Relaxed structures from a DFT study of Nb on Ge's site in GeTe (R3m)

They can include metastable forms and reference structures, such as a clean host or a free molecule. Learned potentials proposed many of the starting structures, and made any amorphous part.

A periodic cell (Ge24NbTe25, charge -1, atomic moments summing to 1.4 μB), relaxed in r2SCAN+rVV10 with forces of up to 0.10 eV/Å left:
50
Lattice="0 0 -10.8076 10.4285 6.0209 -3.6025 0 -12.0418 -3.6025" pbc="T T T"
Ge 8.442 -4.859 -14.503
Ge 6.219 -8.448 -14.438
Te 6.248 1.235 -12.977
Te 4.167 -9.602 -12.897
Te 2.026 -6.014 -12.903
Te 6.22 -6.046 -12.92
Te 4.138 -2.38 -12.897
Te 8.359 -2.393 -12.946
Te 10.427 1.196 -12.933
Te 0.088 -9.714 -12.791
Te 8.444 4.791 -12.794
Ge 0.009 -7.171 -10.903
Ge 4.206 -7.192 -10.924
Ge 6.086 -3.512 -10.915
Ge 8.287 -0.078 -10.89
Ge 4.117 -0.023 -10.862
Ge 2.084 -3.597 -10.844
Te 8.491 -4.873 -9.809
Te 1.885 -1.055 -9.532
Te 2.131 -8.405 -9.386
Te 8.311 2.348 -9.369
Te 6.243 -8.362 -9.292
Te 4.144 -4.737 -9.316
Te 6.182 -1.173 -9.339
Te 10.368 -1.21 -9.294
Ge 0.118 -9.555 -7.494
Nb 9.968 -5.755 -7.51
Ge 8.432 4.714 -7.501
Ge 4.314 -9.522 -7.393
Ge 6.992 -5.752 -7.261
Ge 8.469 -3.268 -7.296
Ge 2.174 1.178 -7.285
Ge 2.022 -6.067 -7.155
Ge 0.022 -2.475 -7.232
Ge 4.183 -2.494 -7.191
Ge 10.325 1.106 -7.18
Ge 6.231 1.251 -7.17
Te 1.856 -10.826 -5.652
Te 2.089 -3.621 -5.681
Te 0.061 -0.025 -5.72
Te 10.361 3.791 -5.653
Te 4.116 -7.213 -5.632
Te 4.183 0.02 -5.633
Te 8.319 0.044 -5.641
Te 6.17 -3.638 -5.527
Ge 2.243 -8.329 -3.787
Ge 4.206 -4.861 -3.688
Ge 8.344 2.274 -3.746
Ge 2.039 -1.155 -3.603
Ge 6.241 -1.242 -3.623

A periodic cell (Ge24NbTe25, charge -1, net moment 4 μB), relaxed in HSE06:
50
Lattice="0 0 -10.8076 10.4285 6.0209 -3.6025 0 -12.0418 -3.6025" pbc="T T T"
Ge 8.349 -4.867 -14.47
Ge 10.409 -1.206 -14.436
Te 0.018 -9.709 -13.001
Te 2.109 -6.058 -12.953
Te 6.269 -6.053 -12.956
Te 8.354 -2.44 -12.959
Te 8.346 4.792 -12.963
Te 4.185 -2.429 -12.941
Te 6.246 1.176 -12.912
Ge 4.162 -0.041 -10.857
Ge 4.176 -7.297 -10.824
Ge 2.092 -3.608 -10.799
Ge 6.216 -3.627 -10.816
Ge 8.332 -0.016 -10.84
Ge 6.222 3.56 -10.817
Te 2.101 -8.471 -9.35
Te 8.414 -4.901 -9.363
Te 2.047 -1.187 -9.384
Te 6.255 -1.205 -9.35
Te 0.011 -4.834 -9.338
Te 4.179 -4.832 -9.327
Te 4.147 2.365 -9.295
Te 8.345 2.396 -9.348
Te 10.391 5.97 -9.291
Ge 8.391 4.806 -7.396
Ge 0.004 -2.403 -7.291
Ge 2.077 1.163 -7.285
Ge 0.005 -9.69 -7.245
Ge 6.228 -6.098 -7.189
Ge 2.074 -6.048 -7.226
Ge 4.181 -2.462 -7.228
Ge 8.367 -2.442 -7.204
Ge 10.419 1.138 -7.217
Ge 6.238 1.216 -7.238
Te 2.083 -3.624 -5.755
Te 10.414 3.669 -5.756
Te 4.168 -7.255 -5.725
Te 0.016 -7.243 -5.735
Te 6.271 -3.632 -5.733
Te 4.171 -0.005 -5.748
Te 8.359 -0.026 -5.725
Te 6.223 3.561 -5.641
Ge 4.308 2.451 -3.787
Nb 10.378 5.964 -3.819
Ge 2.067 -1.209 -3.652
Ge 2.057 -8.46 -3.632
Ge 4.173 -4.858 -3.645
Ge 6.252 -1.239 -3.619
Ge 8.28 2.388 -3.594
Te 1.937 1.089 -2.048

A periodic cell (Ge24NbTe25, charge -3), relaxed in HSE06:
50
Lattice="0 0 -10.8076 10.4285 6.0209 -3.6025 0 -12.0418 -3.6025" pbc="T T T"
Te 10.229 -3.922 -16.738
Ge 4.224 -4.993 -14.454
Ge 8.404 -4.766 -14.52
Ge 10.375 -1.204 -14.498
Te 2.051 -6.156 -12.977
Te 4.233 -2.438 -13.003
Te 8.331 -2.41 -12.967
Te 10.42 1.153 -12.955
Te 6.208 -6.07 -12.903
Te 6.124 1.168 -12.847
Te 8.257 4.755 -12.591
Ge 4.165 0.039 -11.062
Ge 4.157 -7.273 -10.905
Ge 6.156 -3.627 -10.867
Ge 8.23 0.114 -10.854
Ge 2.114 -3.731 -10.753
Ge 6.125 3.521 -10.764
Te 1.724 -1.239 -9.536
Te 2.068 -8.469 -9.414
Te 8.484 -4.379 -9.36
Te 6.134 -1.185 -9.374
Te 4.248 -4.87 -9.286
Te 4.088 2.35 -9.301
Te 8.289 2.37 -9.303
Te 10.401 5.991 -9.33
Ge 0.061 -9.54 -7.412
Ge 6.99 -6.133 -7.442
Ge 2.07 -6.051 -7.281
Ge 4.16 -2.478 -7.294
Ge 0.086 -2.405 -7.32
Ge 1.96 1.122 -7.329
Ge 10.38 1.103 -7.269
Ge 6.222 1.2 -7.303
Ge 8.267 -2.344 -7.153
Ge 8.538 4.918 -6.319
Te 0.015 -7.176 -5.8
Te 2.09 -3.637 -5.764
Te 4.14 -0.012 -5.814
Te 6.221 -3.61 -5.749
Te 8.35 0.073 -5.687
Te 4.082 -7.339 -5.641
Te 6.003 3.459 -5.527
Nb 9.802 5.648 -4.077
Ge 2.126 -8.475 -3.856
Ge 2.212 -1.219 -3.809
Ge 8.622 3.081 -3.84
Ge 6.231 -1.223 -3.682
Ge 4.158 2.387 -3.676
Te 0.459 -2.522 -2.156
Te 1.669 0.95 -1.989

A periodic cell (Ge24NbTe25, charge -1), relaxed in HSE06 with forces of up to 0.10 eV/Å left:
50
Lattice="0 0 -10.8076 10.4285 6.0209 -3.6025 0 -12.0418 -3.6025" pbc="T T T"
Te 10.322 -3.745 -16.358
Ge 1.836 -9.285 -14.518
Ge 8.284 -4.899 -14.497
Ge 10.391 -1.156 -14.466
Ge 4.128 -4.785 -14.371
Te 8.628 4.98 -13.086
Te 8.334 -2.352 -12.976
Te 6.34 1.291 -12.955
Te 4.24 -2.339 -12.895
Te 4.268 -9.575 -12.792
Te 6.285 -6.021 -12.815
Te 2.157 -5.949 -12.841
Ge 2.043 -3.775 -10.971
Ge 10.35 -3.563 -11.048
Ge 4.179 -7.263 -10.938
Ge 6.142 -3.519 -10.906
Ge 3.299 0.209 -10.919
Ge 10.327 3.601 -10.894
Ge 2.038 -10.864 -10.838
Ge 8.348 -0.052 -10.768
Ge 6.23 3.596 -10.783
Te 2.165 -8.402 -9.335
Te 6.347 -8.374 -9.312
Te 0.055 -4.813 -9.349
Te 4.268 -4.745 -9.318
Te 10.414 6.012 -9.316
Te 8.665 -4.779 -9.186
Te 1.914 -1.231 -9.15
Te 6.357 -1.178 -9.236
Te 8.357 2.434 -9.211
Ge 8.181 -2.367 -7.37
Ge 6.286 -6.037 -7.27
Ge 4.195 -2.468 -7.261
Ge 6.229 1.232 -7.334
Ge 2.12 -6.065 -7.249
Ge 8.425 4.864 -7.205
Te 4.288 -7.196 -5.752
Te 2.128 -3.645 -5.772
Te 0.094 -7.197 -5.691
Te 6.289 -3.564 -5.745
Te 8.456 0.046 -5.717
Te 4.234 0.056 -5.737
Nb 0.517 -11.741 -3.814
Ge 2.09 -1.296 -3.843
Ge 4.361 2.518 -3.825
Ge 0.025 -4.962 -3.703
Ge 8.339 2.44 -3.669
Ge 6.236 -1.15 -3.648
Te 2.018 1.165 -2.602
Te 0.193 -2.148 -1.98

A periodic cell (Ge24NbTe25, charge -2, net moment 3 μB), relaxed in HSE06:
50
Lattice="0 0 -10.8076 10.4285 6.0209 -3.6025 0 -12.0418 -3.6025" pbc="T T T"
Ge 8.469 -4.844 -14.529
Ge 6.222 -8.439 -14.439
Ge 6.258 -1.223 -14.408
Te 8.383 -2.396 -12.953
Te 6.233 1.226 -12.968
Te 4.177 -9.605 -12.914
Te 2.037 -6.031 -12.906
Te 6.257 -6.044 -12.941
Te 4.145 -2.389 -12.908
Te 0.071 -9.723 -12.8
Te 8.45 4.787 -12.811
Ge 0.025 -7.174 -10.912
Ge 4.216 -7.175 -10.921
Ge 2.087 -3.571 -10.853
Ge 6.103 -3.496 -10.931
Ge 8.302 -0.053 -10.889
Ge 4.132 -0.002 -10.864
Te 8.505 -4.887 -9.828
Te 1.891 -1.057 -9.52
Te 2.157 -8.397 -9.409
Te 6.198 -1.168 -9.363
Te 8.343 2.369 -9.391
Te 0.008 -4.82 -9.346
Te 4.157 -4.727 -9.345
Te 10.379 -1.21 -9.293
Te 6.21 -8.383 -9.247
Ge 0.146 -9.588 -7.476
Nb 9.964 -5.773 -7.508
Ge 8.345 4.673 -7.458
Ge 4.245 -9.529 -7.377
Ge 8.44 -3.308 -7.311
Ge 0.052 -2.443 -7.269
Ge 2.145 1.156 -7.274
Ge 2.026 -6.072 -7.153
Ge 6.94 -5.742 -7.216
Ge 4.182 -2.469 -7.172
Ge 10.336 1.107 -7.179
Ge 6.244 1.293 -7.179
Te 2.1 -3.613 -5.696
Te 0.056 -0.026 -5.719
Te 4.2 0.033 -5.663
Te 10.345 3.799 -5.657
Te 1.809 -10.866 -5.577
Te 4.098 -7.246 -5.629
Te 8.327 0.058 -5.646
Te 6.168 -3.638 -5.508
Ge 2.226 -8.35 -3.779
Ge 4.219 -4.868 -3.668
Ge 8.328 2.269 -3.734
Ge 2.013 -1.14 -3.591

A periodic cell (Ge24NbTe25, charge -2, net moment 1 μB), relaxed in HSE06:
50
Lattice="0 0 -10.8076 10.4285 6.0209 -3.6025 0 -12.0418 -3.6025" pbc="T T T"
Ge 8.463 -4.834 -14.525
Ge 6.218 -8.438 -14.429
Te 8.353 -2.397 -12.964
Te 6.245 1.234 -12.977
Te 4.176 -9.601 -12.898
Te 2.017 -6.019 -12.895
Te 6.221 -6.048 -12.927
Te 4.126 -2.382 -12.905
Te 10.423 1.194 -12.941
Te 8.476 4.806 -12.798
Te 0.132 -9.735 -12.725
Ge 0.016 -7.174 -10.926
Ge 4.178 -7.166 -10.928
Ge 6.089 -3.502 -10.926
Ge 8.299 -0.059 -10.897
Ge 2.078 -3.577 -10.839
Ge 4.116 -0.008 -10.85
Te 8.469 -4.925 -9.85
Te 1.89 -1.052 -9.535
Te 2.128 -8.41 -9.387
Te 6.178 -1.165 -9.366
Te 8.319 2.329 -9.396
Te 6.219 -8.371 -9.295
Te 4.151 -4.724 -9.331
Te 10.384 -1.205 -9.305
Ge 0.084 -9.563 -7.503
Nb 9.94 -5.69 -7.484
Ge 8.364 4.676 -7.472
Ge 8.642 -3.364 -7.399
Ge 4.276 -9.538 -7.337
Ge 7.025 -5.761 -7.26
Ge 2.145 1.158 -7.266
Ge 2.024 -6.071 -7.157
Ge 0.028 -2.477 -7.241
Ge 4.194 -2.49 -7.162
Ge 10.318 1.147 -7.145
Ge 6.214 1.245 -7.146
Te 1.818 -10.821 -5.656
Te 2.095 -3.626 -5.688
Te 0.052 -0.037 -5.725
Te 4.108 -7.223 -5.622
Te 4.212 0.006 -5.614
Te 8.325 0.059 -5.62
Te 10.348 3.799 -5.646
Te 6.168 -3.633 -5.515
Ge 2.227 -8.314 -3.753
Ge 4.262 -4.827 -3.744
Ge 8.337 2.272 -3.741
Ge 6.223 -1.244 -3.637
Ge 2.01 -1.148 -3.575

A periodic cell (Ge24NbTe25, charge +3), relaxed in DD-RSH-CAM:
50
Lattice="0 0 -10.8076 10.4285 6.0209 -3.6025 0 -12.0418 -3.6025" pbc="T T T"
Ge 8.328 -4.854 -14.423
Ge 10.408 -1.185 -14.411
Te 0.034 -9.77 -13.182
Te 8.524 4.917 -13.081
Te 6.306 1.227 -12.956
Te 2.099 -6.06 -12.945
Te 6.284 -6.037 -12.912
Te 4.206 -2.425 -12.94
Te 8.366 -2.423 -12.902
Ge 6.123 -3.574 -10.953
Ge 2.048 -3.662 -10.86
Ge 4.186 0.032 -10.874
Ge 8.294 -0.012 -10.858
Ge 6.218 3.587 -10.852
Ge 4.139 -7.24 -10.835
Ge 10.41 -3.623 -10.846
Ge 10.393 3.615 -10.821
Te 1.988 -1.115 -9.582
Te 2.09 -8.455 -9.286
Te 0.023 -4.823 -9.314
Te 4.174 -4.795 -9.349
Te 6.233 -1.178 -9.344
Te 4.191 2.415 -9.325
Te 8.346 2.435 -9.31
Te 10.427 6.016 -9.273
Te 8.389 -4.832 -9.235
Ge 8.287 -2.423 -7.256
Ge 10.398 1.065 -7.348
Ge 8.325 4.803 -7.273
Ge 2.079 -6.02 -7.236
Ge 6.269 -6.017 -7.241
Ge 4.183 -2.441 -7.205
Ge 2.056 1.182 -7.202
Ge 6.232 1.178 -7.234
Te 4.219 -7.199 -5.751
Te 0.006 -7.191 -5.736
Te 2.088 -3.591 -5.698
Te 6.268 -3.596 -5.711
Te 4.156 0.01 -5.682
Te 8.367 -0.013 -5.745
Te 6.266 3.614 -5.706
Ge 4.313 2.487 -3.773
Ge 2.125 -8.439 -3.668
Ge 4.138 -4.858 -3.653
Ge 2.067 -1.217 -3.642
Ge 6.257 -1.216 -3.632
Ge 8.354 2.409 -3.639
Te 2.06 1.187 -2.108
Te 0.012 -2.366 -2.032
Nb 0.049 0.025 -0.468

A periodic cell (Ge24NbTe25, charge +2, net moment 1 μB), relaxed in DD-RSH-CAM with forces of up to 0.11 eV/Å left:
50
Lattice="0 0 -10.8076 10.4285 6.0209 -3.6025 0 -12.0418 -3.6025" pbc="T T T"
Ge 8.327 -4.855 -14.438
Ge 10.398 -1.189 -14.423
Te 0.044 -9.751 -13.15
Te 6.3 1.227 -12.953
Te 8.493 4.897 -13.036
Te 2.104 -6.052 -12.941
Te 6.285 -6.032 -12.915
Te 4.205 -2.411 -12.935
Te 8.362 -2.418 -12.907
Ge 2.049 -3.651 -10.854
Ge 6.132 -3.575 -10.937
Ge 10.423 -3.631 -10.861
Ge 4.179 0.016 -10.883
Ge 8.304 -0.008 -10.859
Ge 6.244 3.601 -10.861
Ge 4.141 -7.255 -10.845
Ge 10.389 3.61 -10.836
Te 1.996 -1.112 -9.557
Te 2.094 -8.452 -9.293
Te 0.017 -4.821 -9.318
Te 4.179 -4.801 -9.346
Te 6.243 -1.177 -9.339
Te 4.204 2.426 -9.338
Te 8.35 2.434 -9.311
Te 8.408 -4.824 -9.25
Ge 10.404 1.08 -7.328
Ge 8.337 4.807 -7.259
Ge 2.08 -6.018 -7.242
Ge 6.267 -6.036 -7.242
Ge 4.173 -2.45 -7.219
Ge 8.302 -2.429 -7.247
Ge 2.06 1.188 -7.226
Ge 6.22 1.189 -7.243
Te 4.215 -7.205 -5.75
Te 0.017 -7.199 -5.73
Te 2.09 -3.596 -5.705
Te 6.266 -3.599 -5.714
Te 0.008 -0.002 -5.691
Te 4.161 0.012 -5.697
Te 8.366 -0.01 -5.742
Te 6.261 3.613 -5.701
Nb 0.002 -12.035 -3.999
Ge 2.102 -8.434 -3.679
Ge 4.148 -4.851 -3.654
Ge 2.072 -1.21 -3.67
Ge 4.272 2.46 -3.747
Ge 6.259 -1.214 -3.64
Ge 8.338 2.417 -3.644
Te 0.038 -2.349 -2.053
Te 2.047 1.17 -2.098

A periodic cell (Ge24NbTe25, charge +1, net moment 2 μB), relaxed in DD-RSH-CAM:
50
Lattice="0 0 -10.8076 10.4285 6.0209 -3.6025 0 -12.0418 -3.6025" pbc="T T T"
Ge 8.323 -4.86 -14.449
Ge 10.396 -1.18 -14.438
Te 0.046 -9.735 -13.095
Te 8.434 4.865 -12.99
Te 2.112 -6.043 -12.943
Te 6.28 -6.029 -12.915
Te 4.206 -2.402 -12.94
Te 8.364 -2.409 -12.925
Te 6.289 1.219 -12.944
Ge 4.155 -7.255 -10.862
Ge 6.147 -3.582 -10.91
Ge 10.426 -3.615 -10.9
Ge 4.167 -0.002 -10.871
Ge 8.307 -0.01 -10.869
Ge 6.243 3.599 -10.854
Ge 2.058 -3.628 -10.844
Ge 10.383 3.611 -10.848
Te 2.022 -1.12 -9.494
Te 2.109 -8.436 -9.311
Te 0.02 -4.813 -9.32
Te 4.185 -4.798 -9.34
Te 8.431 -4.801 -9.299
Te 6.256 -1.176 -9.339
Te 4.202 2.422 -9.323
Te 8.35 2.428 -9.312
Ge 10.405 1.091 -7.306
Ge 6.227 1.202 -7.259
Ge 8.335 4.809 -7.255
Ge 6.254 -6.055 -7.231
Ge 2.075 -6.016 -7.243
Ge 4.18 -2.455 -7.234
Ge 8.322 -2.432 -7.242
Ge 2.075 1.196 -7.24
Te 0.026 -7.203 -5.736
Te 4.203 -7.211 -5.74
Te 2.099 -3.597 -5.722
Te 6.275 -3.601 -5.717
Te 0.019 0.006 -5.71
Te 4.181 0.018 -5.712
Te 8.372 -0.005 -5.738
Te 6.272 3.619 -5.714
Nb 10.388 5.996 -3.935
Ge 2.085 -8.439 -3.667
Ge 4.146 -4.847 -3.665
Ge 2.086 -1.211 -3.698
Ge 4.201 2.42 -3.709
Ge 6.258 -1.22 -3.641
Ge 8.314 2.416 -3.629
Te 0.06 -2.343 -2.095
Te 2.031 1.167 -2.13

A periodic cell (Ge24NbTe25, net moment 3 μB), relaxed in DD-RSH-CAM:
50
Lattice="0 0 -10.8076 10.4285 6.0209 -3.6025 0 -12.0418 -3.6025" pbc="T T T"
Ge 8.318 -4.859 -14.465
Ge 10.392 -1.178 -14.459
Te 0.035 -9.681 -13.033
Te 8.418 4.855 -12.974
Te 2.11 -6.032 -12.947
Te 6.262 -6.027 -12.934
Te 4.195 -2.403 -12.936
Te 8.356 -2.413 -12.941
Te 6.28 1.212 -12.948
Ge 4.159 -7.265 -10.86
Ge 6.203 -3.598 -10.856
Ge 10.415 -3.616 -10.905
Ge 4.164 -0.029 -10.851
Ge 8.324 -0.007 -10.877
Ge 6.245 3.602 -10.853
Ge 10.382 3.607 -10.863
Ge 2.095 -3.603 -10.837
Te 2.062 -1.155 -9.431
Te 2.101 -8.434 -9.32
Te 0.022 -4.809 -9.333
Te 4.191 -4.803 -9.322
Te 8.425 -4.845 -9.345
Te 6.265 -1.183 -9.344
Te 4.196 2.42 -9.318
Te 8.344 2.413 -9.33
Ge 4.179 -2.461 -7.256
Ge 10.419 1.145 -7.254
Ge 2.085 1.202 -7.262
Ge 6.221 1.209 -7.258
Ge 8.339 4.811 -7.313
Ge 6.253 -6.054 -7.226
Ge 2.072 -6.022 -7.247
Ge 8.36 -2.414 -7.235
Te 0.019 -7.211 -5.732
Te 4.192 -7.215 -5.744
Te 2.091 -3.602 -5.738
Te 6.278 -3.602 -5.731
Te 0.015 0.004 -5.733
Te 4.178 0.011 -5.721
Te 8.37 0.003 -5.72
Te 6.272 3.619 -5.723
Nb 10.415 6.011 -3.856
Ge 4.156 -4.834 -3.673
Ge 2.081 -1.221 -3.702
Ge 4.188 2.413 -3.708
Ge 2.059 -8.428 -3.647
Ge 6.252 -1.22 -3.645
Ge 8.315 2.415 -3.625
Te 0.019 -2.327 -2.14
Te 2.014 1.158 -2.142

A periodic cell (Ge24NbTe25, charge -1, net moment 2 μB), relaxed in DD-RSH-CAM:
50
Lattice="0 0 -10.8076 10.4285 6.0209 -3.6025 0 -12.0418 -3.6025" pbc="T T T"
Ge 8.345 -4.873 -14.477
Ge 10.402 -1.203 -14.448
Te 0.023 -9.718 -12.995
Te 8.362 4.8 -12.959
Te 2.105 -6.059 -12.941
Te 6.261 -6.061 -12.926
Te 4.183 -2.43 -12.927
Te 8.351 -2.445 -12.937
Te 6.245 1.171 -12.89
Ge 4.17 -7.295 -10.851
Ge 4.178 -0.042 -10.888
Ge 8.32 -0.008 -10.864
Ge 2.093 -3.604 -10.82
Ge 6.224 -3.634 -10.829
Ge 6.229 3.562 -10.836
Te 2.041 -1.183 -9.377
Te 2.092 -8.479 -9.314
Te 8.409 -4.894 -9.329
Te 0.003 -4.832 -9.328
Te 4.183 -4.837 -9.313
Te 6.254 -1.21 -9.334
Te 4.157 2.368 -9.29
Te 8.338 2.395 -9.319
Te 10.408 5.976 -9.286
Ge 8.391 4.807 -7.381
Ge 0.007 -9.676 -7.275
Ge -0.001 -2.403 -7.303
Ge 2.088 1.169 -7.291
Ge 6.236 1.209 -7.267
Ge 6.241 -6.096 -7.225
Ge 2.071 -6.049 -7.236
Ge 4.179 -2.463 -7.247
Ge 8.369 -2.439 -7.218
Ge 10.417 1.156 -7.228
Te 4.168 -7.258 -5.707
Te 0.01 -7.243 -5.724
Te 2.076 -3.624 -5.732
Te 6.267 -3.635 -5.725
Te 4.158 -0.013 -5.71
Te 8.357 -0.02 -5.703
Te 6.24 3.573 -5.654
Te 10.417 3.663 -5.718
Ge 4.27 2.424 -3.764
Nb 10.378 5.964 -3.797
Ge 2.066 -8.454 -3.663
Ge 4.166 -4.861 -3.664
Ge 2.082 -1.221 -3.692
Ge 6.25 -1.234 -3.635
Ge 8.289 2.403 -3.635
Te 1.95 1.088 -2.052

A periodic cell (Ge24NbTe25, charge -2, net moment 1 μB), relaxed in DD-RSH-CAM with forces of up to 0.14 eV/Å left:
50
Lattice="0 0 -10.8076 10.4285 6.0209 -3.6025 0 -12.0418 -3.6025" pbc="T T T"
Ge 8.463 -4.826 -14.52
Te 4.133 -9.614 -12.876
Te 6.189 -6.054 -12.878
Te 1.989 -6.033 -12.862
Te 8.327 -2.413 -12.919
Te 6.212 1.232 -12.918
Te 10.393 1.17 -12.923
Te 4.111 -2.406 -12.849
Te 8.408 4.797 -12.778
Te 0.091 -9.797 -12.675
Ge 0.017 -7.175 -10.967
Ge 4.198 -7.16 -10.943
Ge 6.127 -3.522 -10.927
Ge 8.291 -0.067 -10.905
Ge 4.189 -0.006 -10.893
Ge 2.069 -3.603 -10.849
Ge 6.218 3.584 -10.811
Te 8.474 -4.958 -9.843
Te 1.819 -1.07 -9.482
Te 2.11 -8.409 -9.368
Te 6.229 -8.362 -9.271
Te 4.146 -4.736 -9.298
Te 6.175 -1.18 -9.343
Te 10.38 -1.207 -9.294
Te 8.263 2.294 -9.325
Ge 8.501 4.701 -7.602
Ge 0.097 -9.536 -7.483
Nb 9.914 -5.708 -7.465
Ge 8.646 -3.346 -7.404
Ge 0.18 -2.361 -7.414
Ge 6.995 -5.746 -7.295
Ge 2.21 1.194 -7.275
Ge 6.296 1.32 -7.276
Ge 2.03 -6.055 -7.191
Ge 4.187 -2.489 -7.179
Ge 10.311 1.16 -7.122
Te 2.072 -3.6 -5.702
Te 0.064 -0.04 -5.715
Te 1.755 -10.835 -5.57
Te 4.104 -7.223 -5.602
Te 4.181 0.002 -5.559
Te 8.297 0.055 -5.607
Te 10.324 3.788 -5.611
Te 6.162 -3.633 -5.491
Ge 4.332 2.491 -3.859
Ge 2.21 -8.32 -3.813
Ge 4.257 -4.85 -3.773
Ge 8.359 2.303 -3.773
Ge 6.209 -1.247 -3.603
Ge 2.086 -1.116 -3.618

A periodic cell (Ge24NbTe25, charge -3), relaxed in DD-RSH-CAM:
50
Lattice="0 0 -10.8076 10.4285 6.0209 -3.6025 0 -12.0418 -3.6025" pbc="T T T"
Te 10.24 -3.923 -16.731
Ge 4.222 -4.993 -14.462
Ge 8.403 -4.766 -14.531
Ge 10.369 -1.211 -14.516
Te 2.044 -6.158 -12.958
Te 4.227 -2.435 -12.99
Te 6.215 -6.069 -12.887
Te 8.328 -2.41 -12.949
Te 10.408 1.148 -12.943
Te 6.141 1.182 -12.846
Te 8.256 4.754 -12.573
Ge 4.165 0.041 -11.075
Ge 4.161 -7.269 -10.927
Ge 6.157 -3.627 -10.887
Ge 8.229 0.113 -10.862
Ge 2.119 -3.739 -10.756
Ge 6.123 3.52 -10.77
Te 1.729 -1.229 -9.529
Te 2.071 -8.468 -9.403
Te 6.13 -1.19 -9.355
Te 4.255 -4.871 -9.27
Te 8.482 -4.376 -9.344
Te 4.085 2.348 -9.279
Te 8.292 2.376 -9.287
Te 10.393 5.986 -9.306
Ge 6.979 -6.135 -7.451
Ge 0.065 -9.542 -7.436
Ge 2.07 -6.049 -7.302
Ge 4.151 -2.479 -7.312
Ge 0.087 -2.406 -7.331
Ge 1.956 1.119 -7.337
Ge 10.38 1.104 -7.289
Ge 6.227 1.202 -7.325
Ge 8.263 -2.335 -7.156
Ge 8.539 4.918 -6.335
Te 0.014 -7.182 -5.787
Te 4.141 -0.01 -5.803
Te 2.088 -3.641 -5.745
Te 6.212 -3.618 -5.737
Te 8.351 0.081 -5.67
Te 4.102 -7.331 -5.64
Te 6.018 3.467 -5.527
Nb 9.807 5.651 -4.064
Ge 2.127 -8.477 -3.869
Ge 2.212 -1.216 -3.833
Ge 8.615 3.072 -3.849
Ge 6.233 -1.224 -3.702
Ge 4.145 2.38 -3.7
Te 0.461 -2.525 -2.141
Te 1.671 0.951 -1.973

A periodic cell (Ge24NbTe25, charge -1), relaxed in DD-RSH-CAM with forces of up to 0.21 eV/Å left:
50
Lattice="0 0 -10.8076 10.4285 6.0209 -3.6025 0 -12.0418 -3.6025" pbc="T T T"
Te 10.323 -3.749 -16.346
Ge 8.281 -4.898 -14.513
Ge 10.393 -1.158 -14.478
Te 8.626 4.979 -13.069
Te 8.331 -2.354 -12.961
Te 4.234 -2.338 -12.883
Te 6.338 1.288 -12.94
Te 4.261 -9.58 -12.793
Te 2.154 -5.967 -12.838
Te 6.286 -6.025 -12.799
Ge 10.35 -3.562 -11.065
Ge 4.185 -7.261 -10.951
Ge 2.045 -3.77 -10.977
Ge 6.152 -3.527 -10.925
Ge 3.313 0.208 -10.943
Ge 10.326 3.598 -10.909
Ge 2.034 -10.866 -10.844
Ge 8.345 -0.051 -10.788
Ge 6.231 3.597 -10.805
Te 2.171 -8.403 -9.32
Te 6.351 -8.371 -9.298
Te 0.056 -4.812 -9.332
Te 4.272 -4.747 -9.301
Te 10.408 6.009 -9.3
Te 8.67 -4.782 -9.16
Te 6.34 -1.172 -9.234
Te 8.354 2.437 -9.195
Te 1.912 -1.228 -9.139
Ge 8.187 -2.368 -7.376
Ge 2.119 -6.069 -7.263
Ge 6.282 -6.037 -7.281
Ge 4.194 -2.465 -7.274
Ge 6.234 1.237 -7.348
Ge 8.426 4.865 -7.223
Te 2.125 -3.648 -5.757
Te 0.091 -7.203 -5.68
Te 4.285 -7.196 -5.736
Te 6.291 -3.564 -5.728
Te 4.237 0.061 -5.721
Te 8.455 0.051 -5.699
Ge 2.091 -1.298 -3.861
Nb 0.512 -11.745 -3.796
Ge 4.364 2.52 -3.841
Ge 1.842 -9.273 -3.736
Ge 0.023 -4.949 -3.721
Ge 6.232 -1.149 -3.661
Ge 8.337 2.436 -3.68
Ge 4.127 -4.787 -3.583
Te 2.026 1.17 -2.592
Te 0.194 -2.143 -1.955

A periodic cell (Ge24NbTe25, charge -2, net moment 1 μB), relaxed in DD-RSH-CAM:
50
Lattice="0 0 -10.8076 10.4285 6.0209 -3.6025 0 -12.0418 -3.6025" pbc="T T T"
Ge 8.454 -4.845 -14.525
Te 4.148 -9.618 -12.887
Te 6.22 -6.056 -12.891
Te 2.01 -6.031 -12.885
Te 4.134 -2.392 -12.879
Te 8.362 -2.399 -12.922
Te 6.2 1.223 -12.893
Te 10.408 1.198 -12.932
Te 0.062 -9.764 -12.761
Te 8.427 4.795 -12.782
Ge 0.026 -7.164 -10.934
Ge 4.218 -7.172 -10.938
Ge 2.082 -3.583 -10.863
Ge 6.111 -3.513 -10.931
Ge 8.281 -0.056 -10.902
Ge 4.178 0.019 -10.933
Ge 6.225 3.579 -10.829
Te 8.507 -4.894 -9.804
Te 1.839 -1.067 -9.467
Te 2.138 -8.408 -9.374
Te 6.229 -8.381 -9.257
Te 4.148 -4.735 -9.316
Te 6.169 -1.176 -9.344
Te 10.372 -1.204 -9.279
Te 8.303 2.349 -9.337
Ge 0.157 -9.571 -7.485
Nb 9.966 -5.789 -7.488
Ge 8.465 4.681 -7.509
Ge 0.131 -2.369 -7.371
Ge 8.462 -3.307 -7.328
Ge 2.183 1.155 -7.305
Ge 6.292 1.315 -7.275
Ge 2.017 -6.059 -7.179
Ge 6.949 -5.731 -7.245
Ge 4.168 -2.459 -7.194
Ge 10.338 1.097 -7.21
Te 2.07 -3.597 -5.681
Te 0.046 -0.028 -5.696
Te 1.802 -10.868 -5.551
Te 4.109 -7.232 -5.619
Te 4.169 0.02 -5.601
Te 8.314 0.059 -5.622
Te 10.326 3.782 -5.583
Te 6.146 -3.629 -5.492
Ge 2.229 -8.351 -3.824
Ge 8.353 2.302 -3.797
Ge 4.307 2.486 -3.839
Ge 4.218 -4.877 -3.706
Ge 6.258 -1.213 -3.605
Ge 2.072 -1.131 -3.65
